- GdB6 (Pm-3m, #221): r²SCAN volume 9.8 Å³/atom; vs experimental value: volume = 9.93 Å³/atom (diffraction)